cubic TiSiO4 [F-43m] | DFT (r2SCAN) | V/N 20.6 A^3/atom
hexagonal MgI2 [P63/mmc] | DFT (PBEsol) | V/N 40.3 A^3/atom [observed: MgI2 (P-3m1): volume = 34.18 Å³/atom (150 K, diffraction)]
zinc-blende SiSn | GFN1-xTB (tight binding) | V/N 27.4 A^3/atom
cubic BiSn [Fm-3m], -1% strain applied along the [110] axis | RPBE | V/N 33.2 A^3/atom
trigonal BiAsTe2 [P3m1] | PBE+D3(BJ) | V/N 29.6 A^3/atom
rhombohedral Ag2I3 [R-3c] | DFT (PBEsol) | V/N 30.4 A^3/atom
rhombohedral BiSbSe3 [R3m] | DFT (LDA) | V/N 26.4 A^3/atom
NaZnHCl2 [Pmmm], at 5 GPa | PET-OMat-S (machine-learned potential) | V/N 16.0 A^3/atom
Gd2SiMoO8 [I-4], -0.75% biaxial strain in the (001) plane | CHGNet 0.3.0 (machine-learned potential) | V/N 12.3 A^3/atom
orthorhombic SnGeO4 [Cmmm], +2.4% strain applied along the [010] axis | PBE+D3 | V/N 11.4 A^3/atom
ReMoO6 [P4212] | DFT (PBEsol) | V/N 13.5 A^3/atom
monoclinic LiPS3 [C2/m], +1% strain applied along the [010] axis | SevenNet-l3i5+D3(BJ) (machine-learned potential) | V/N 19.6 A^3/atom [observed: unstrained LiPS3 (C2/m): volume = 20.67 Å³/atom (diffraction)]
Mg3ZnO4 [Pm-3m] | RPBE | V/N 10.1 A^3/atom
orthorhombic Gd4CuSn8 [Pmm2] | PBE+U | V/N 26.1 A^3/atom
orthorhombic In2GaSb3 [Imm2] | PBE+rVV10L | V/N 33.6 A^3/atom
hexagonal MoWP2I2 [P-6m2], pressure: 4 GPa | PBE+D3(BJ) | V/N 19.0 A^3/atom
Rb2CdF2Cl2 [P4/mmm] | DFT (LDA) | V/N 25.1 A^3/atom
HgMn5O8 [F-43m] | PBE+U | V/N 12.3 A^3/atom
WHfS2Te2 [P-6m2] | rev-vdW-DF2 | V/N 22.6 A^3/atom
orthorhombic SiO2 [Ima2], pressure: 16 GPa | Vashishta (force field) | V/N 9.9 A^3/atom [observed: SiO2 (P3221) at ambient pressure: volume = 12.55 Å³/atom (diffraction)]
monoclinic SnSiO4 [P21], +1.2% strain applied along the [100] axis | rigid-ion Morse (force field) (remark: doubtful: it relaxed to a cell whose proportions differ from the given one's by over 8%) | V/N 14.7 A^3/atom
hexagonal SnSbF [P-6m2] | PBE+D3(BJ) | V/N 20.4 A^3/atom
trigonal Na6Ti2VF18 [P-3m1] | PBE+U | V/N 14.2 A^3/atom
tetragonal CuAlTe2 [I-42d], -2.4% strain applied along the [110] axis | DFT (PBE) | V/N 27.8 A^3/atom